When HgS5TeZn5 in P3m1 is calculated with MACE-MPA-0 (machine-learned potential), the formation energy per atom is -0.63 eV per atom. When Pb3Ti2SnO9 in P4/mmm is calculated with LDA (remark: doubtful: it includes the strain energy of another functional's geometry), the formation energy per atom is -2.29 eV per atom. When HfPt3Si4 in Pm is calculated with GGA-PBE, the formation energy per atom is -0.56 eV per atom. When AlC2GaMn6 in P4/mmm is calculated with GGA-PBE, the formation energy per atom is -0.20 eV per atom. We ran GGA-PBE on Co6Ge6Zr in P6/mmm and found that its formation energy per atom is -0.33 eV per atom. We ran rev-vdW-DF2 on ScAlN2 in R-3m and found that its formation energy per atom is -1.75 eV per atom. When SnSrNb2O6 in P4/mmm is calculated with LAK (remark: doubtful: it includes the strain energy of another functional's geometry), the formation energy per atom is -2.49 eV per atom. We ran GGA-PBE on Cs4F12PtRu in P-3m1 and found that its formation energy per atom is -2.27 eV per atom. We ran GGA-PBE on GaAlNAs in P3m1 and found that its formation energy per atom is -0.29 eV per atom. When Sc2Ge2Te5 in P-3m1 is calculated with vdW-DF-C09 (remark: doubtful: it includes the strain energy of another functional's geometry), the formation energy per atom is -0.72 eV per atom. Experimentally, FeB (Pnma) has a formation enthalpy of -71.2 kJ/mol (powder, 298 K). When iron monoboride in Pnma (spin-polarized, FM) is calculated with PW91 (remark: doubtful: it includes the strain energy of another functional's geometry), the formation energy per atom is -0.33 eV per atom. We ran GGA-PBEsol on B2NP in R3m and found that its formation energy per atom is -0.35 eV per atom.